TlScF$_{6}$ (R$\bar{3}$), at 10 GPa
functional: HISS
calculated smallest direct gap: 7.619 eV

LuBiO$_{4}$ (P2/c)
functional: PBEsol
mean electron mass: 0.22 electron masses

HfGeO$_{4}$ (I$\bar{4}$m2)
functional: PET-MAD-S 1.6 (machine-learned potential)
elastic constant C44: 29.16 GPa
Poisson's ratio (Hill average): 0.384
longitudinal speed of sound in a polycrystal: 6.051 km/s
transverse speed of sound in a polycrystal: 2.627 km/s
elastic Debye temperature: 383.2 K

HfScCu (I4mm), on the lattice of HfTiCu
functional: r2SCAN
resistivity times mean free path, ρλ (in the basal plane): 8.246 10⁻¹⁶ Ω m²
resistivity times mean free path, ρλ (along c): 18.92 10⁻¹⁶ Ω m²

InCl (Cmcm), (001) in-plane biaxial strain of -0.75%
functional: LDA
volume: 25 Å³ per atom
experiment: unstrained InCl (P213): volume 29.56 Å³/atom (diffraction)

CsSnF2Br (Cm)
functional: PBEsol
shortest distance from Sn to its first shell of neighbours: 2.061 Å
longest distance from Sn to its first shell of neighbours: 2.061 Å

CaGeF$_{6}$ (R$\bar{3}$m)
functional: PBEsol+D3
remark: without LO-TO splitting
top optical phonon: 627 cm⁻¹

SrAgSn3 (I4mm)
functional: vdW-DF
energy of formation: -0.3 eV per atom

GaAl2P2Sb (I-4m2)
functional: PBEsol on HSE06 bands + SOC
electron mobility at 300 K (mean over directions): 360.3 cm²/(V s)
electron mobility at 300 K (in the basal plane): 492.1 cm²/(V s)
electron mobility at 300 K (along c): 96.71 cm²/(V s)
electron mobility at 300 K (along the stress): 96.71 cm²/(V s)
electron mobility at 300 K (across the stress, on average): 492.1 cm²/(V s)
hole mobility at 300 K (mean over directions): 592.3 cm²/(V s)

TaNbCo$_{3}$Cu (R3m)
functional: PET-OMat-S (machine-learned potential)
remark: without LO-TO splitting
top optical phonon: 377 cm⁻¹

Mg2Hg2SeTe3 (P3m1), on the lattice of Cd2Hg2SeTe3
functional: MACE-MPA-0 (machine-learned potential)
lowest optical phonon at the zone centre (negative if imaginary): 23.56 cm⁻¹

Ti4Cd3Hg (I4/mmm)
functional: PBEsol+SOC
density of states within about 0.2 eV of the Fermi level: 1.088 states/eV per atom
largest spin moment on one atom: 0.646 μB
largest orbital moment on one atom, in size: 0.012 μB

Sc$_{3}$Zr$_{2}$TiCo$_{6}$ (Cmmm), (001) in-plane biaxial strain of -1.2%
functional: PBEsol
lowest optical phonon at the zone centre (negative if imaginary): 105.2 cm⁻¹

TiTe$_{3}$ (P2$_{1}$/m), at 4 GPa
functional: rVV10
density of states within about 0.2 eV of the Fermi level: 0.403 states/eV per atom

CaLaNi$_{2}$Si$_{4}$ (Amm2)
functional: PET-MAD-S 1.6 (machine-learned potential)
lowest optical phonon at the zone centre (negative if imaginary): 86.15 cm⁻¹

CsNbO$_{3}$ (R3m)
functional: MACE-MPA-0 (machine-learned potential)
remark: doubtful: the cell is unstable against strain in DFT
elastic constant C11: 125.2 GPa
elastic constant C12: 41.34 GPa
elastic constant C13: 10.81 GPa
elastic constant C33: 146.4 GPa
elastic constant C44: 6.68 GPa